Calculated properties

[PBE0@PBE] zinc blende ZnS, (110) surface plane, t_film = 5.7 Å: CBM depth below vacuum = 3.05 eV [measured: electron affinity = 3.8 eV ((110) face, photoemission ionisation energy minus band gap)]
[GFN1-xTB (tight binding)] CuPt-ordered InAlP2 [R3m]: atomic volume = 23.8 A^3/atom